We ran r2SCAN+rVV10 on ordered BeTe0.75Se0.25 in P-4m2, No. 115 and found that its compression modulus is 65 GPa.
When BaAgP in P6_3/mmc, No. 194 is calculated with r²SCAN, the formation enthalpy is -0.89 eV per atom.
When Ti2SbP in P63/mmc (wavelength: 555, thickness: 200) is calculated with GGA-PBEsol, the lowest principal plasma energy is 2.28 eV, the intermediate principal plasma energy normalized to the largest is 0.97, the reflectance (555 nm) is 42 %, the plasmonic FOM (−Re ε/Im ε) at 555 nm is 0.00, the CIE 1976 lightness (L*) is 72.5 and the CIE a* is 5.
We ran r2SCANh on NaCaTiTaO6 in Pc and found that its volume is 11.3 A^3/atom.
We ran Boltzmann equation in r2SCAN on Ag6TcF12 in R-3 and found that its r2SCAN average phonon linewidth-to-frequency ratio at 300 K is 16.3 %.
We ran Boltzmann equation in the hybrid HSE06 on CdAlSbTe in R3m, No. 160 (temperature: 300) and found that its average lattice thermal conductivity at 300 K from the Boltzmann transport equation (HSE06) is 9.60 W/m-K, its smallest principal value of the HSE06 BTE lattice thermal conductivity tensor at 300 K is 7.70 W/m-K, its ratio of κL along the most conductive direction to that along the least conductive at 300 K (Boltzmann transport, HSE06) is 1.37, its avg. phonon linewidth/frequency (300 K, BTE, HSE06) is 0.77 % and its relative weight of the Wigner coherence term in κ_lat at 300 K (BTE with the HSE06 hybrid functional) is 0.43 %.
When Nb2Si in I4/mcm is calculated with r²SCAN, the r2SCAN square-wire resistivity ρ (w = 8 nm, T = 300 K, any SOC correction included) is 41.4 uOhm cm, the τ_Drude (300 K, r2SCAN, SOC-corrected where applicable) is 10.4 fs, the ρph(77 K) from Ziman's formula (r2SCAN, with any SOC correction) is 6.04 uOhm cm, the r2SCAN plasma energy including any spin-orbit correction is 3.26 eV, the relative increase in electron-phonon resistivity with temperature at 300 K in r²SCAN (spin-orbit correction included, if any) is 0.373 % per K and the r2SCAN electrical resistivity anisotropy ratio (max/min, including any SOC correction) is 1.87.
When ZrSn2O6 in P-31m is calculated with Boltzmann equation in r2SCAN, the off-diagonal share of the lattice thermal conductivity at 300 K from r2SCAN Boltzmann transport is 1.83 %, the ratio of maximum to minimum directional lattice thermal conductivity at 300 K from the Boltzmann transport equation with the r2SCAN functional is 1.13, the worst-direction phonon thermal conductivity kph at 300 K (Boltzmann transport, r2SCAN) is 15.59 W/m-K, the r2SCAN average phonon linewidth-to-frequency ratio at 300 K is 1.1 % and the r2SCAN BTE lattice thermal conductivity at 300 K, averaged over x, y and z is 16.98 W/m-K.
We ran r²SCAN on Ti4MoC5 in P6_3/mmc, No. 194 and found that its volume is 10.1 A^3/atom.
We ran HSE06+D3 on MnIn2F6 in P-1, No. 2 (remark: the magnetic order is undecided) and found that its highest magnetic moment on any atom is 4.16 Bohr magnetons, its magnetization is 0.00 T and its energetic preference for ferromagnetism over the lowest-lying alternative ordering is -1 meV per magnetic atom.
When LiScGe2O6 pyroxene is calculated with HSE, the calculated electronic band gap is 5.72 eV.
When wurtsalt ZnZrN2 is calculated with PBEsol, on the structure from r2SCANh, of the electrons alone, at long wavelengths, the refractive index n (PBEsol) is 2.988 and the optical birefringence from the PBEsol functional is 0.309.
We ran r2SCAN+rVV10 on a (001)-oriented Tb5SnTe5 surface in C2/m, No. 12 and found that its work function is 4.17 eV.
When cadmium silicon phosphide chalcopyrite is calculated with r²SCAN, the TDDFT absorption depth at 30.4 nm is 40.9 nm, the TDDFT absorption depth at 58.4 nm is 24.7 nm, the R(30.4 nm) from TDDFT is 0.18 % and the R(58.4 nm) from TDDFT is 5 %.
We ran AMSET without the carriers' screening of phonons (r2SCAN's bands fitted to HSE06's, with spin-orbit coupling) on ordered Mg0.5Zn0.5Te in P-4m2, No. 115 and found that its polar optical phonon (POP) fraction of intrinsic hole scattering at 900 K is 91 %, its p-type power factor anisotropy at 900 K (AMSET, best-axis peak over worst-axis value at the same doping) is 1.2, its AMSET best-axis power factor S²σ at optimal hole doping at 900 K is 14.6 μW/(cm K²), its AMSET electrical conductivity at 900 K for a hole concentration of 10¹⁹ cm⁻³ is 15 S/cm and its μh (p = 10¹⁹ cm⁻³, 900 K, AMSET) is 9 cm²/Vs.
When magnesium aluminum oxide (MgAl2O4) in R3m, No. 160 is calculated with r²SCAN, the formation enthalpy is -3.21 eV per atom. When MgAl2O4 (Fd-3m) is measured, the formation enthalpy is -2299.1 kJ/mol, or -3.4041 eV/atom (298.15 K, oxide melt solution calorimetry).
We ran strained cells' stresses (r2SCAN) on half-Heusler ZrCoSb and found that its longitudinal modulus used as AMSET input is 261 GPa.
When MnFe6Ga6 in Immm, No. 71 is calculated with r²SCAN, the compression modulus is 132 GPa.
When 9R lithium metal in R-3m, No. 166 is calculated with r²SCAN, the volume is 20.9 A^3/atom. In experiments on it, the volume is 21.06 Å³/atom (20 K, diffraction).
We ran r²SCAN on Si2BP in I-42d, No. 122 and found that its elastic shear modulus is 106 GPa and its modulus of elasticity is 247 GPa.
When hcp Co in P63/mmc is calculated with r²SCAN, the highest magnetic moment on any atom is 1.89 Bohr magnetons, the magnetization is 1.92 T, the spin polarization ratio at the Fermi energy (absolute value) is 68 % and the energetic preference for ferromagnetism over the lowest-lying alternative ordering is 141 meV per magnetic atom. Experiment gives it an ordered moment of 1.71 μB (powder, for Co) and a saturation magnetisation of 1.82 T (hcp, 0 K).
When SrCu2O2 in I4_1/amd, No. 141 is calculated with r²SCAN, the lattice thermal conductivity along the most conductive direction at 300 K (BTE, r2SCAN) is 2.65 W/m-K.
We ran phonons alone in r2SCAN, at 300 K on ordered Cu2Te2.5Se0.5 in Pmmn, No. 59 and found that its r2SCAN electron mean free path at 300 K is 2.8 nm.
When a (221)-oriented TaRu3 surface in Pm-3m, No. 221 is calculated with r²SCAN, the work function is 4.43 eV.
We ran time-dependent r2SCAN on U2Ru3P in R-3m, No. 166 and found that its energy of the dominant peak in the electron energy-loss spectrum from time-dependent DFT is 30.7 eV.
When AgCd7 in P-6m2, No. 187 (spin-orbit: if heavy) is calculated with phonons alone in r2SCAN, at 300 K, the phonon-limited electrical resistivity at 300 K (r2SCAN, including any spin-orbit correction) is 8.02 uOhm cm and the electron MFP at 300 K (r²SCAN, incl. SOC correction if any) is 15.8 nm.
When Ho2SbO2 in I4/mmm, No. 139 is calculated with r²SCAN, the compression modulus is 84 GPa.
When Ag5Au3S4 in P1 is calculated with r²SCAN, the elastic shear modulus is 7 GPa and the modulus of elasticity is 19 GPa.
When YZnSn in P6_3/mmc, No. 194 is calculated with r²SCAN, the formation enthalpy is -0.69 eV per atom.
When IrSbS in Pca2_1, No. 29 is calculated with HSE, the calculated electronic band gap is 1.71 eV.
We ran r2SCAN+rVV10 on the (011) surface of Zn2NI in Pnma and found that its γ_surf is 0.64 J/m^2.
When Na5Co3F12 in P-62m is calculated with r2SCAN+U, the Λ50 (r2SCAN+U phonon BTE, 300 K) is 4.1 nm and the four-phonon scattering fraction for heat-carrying modes at 300 K from the Boltzmann transport equation with r2SCAN+U is 19.6 %.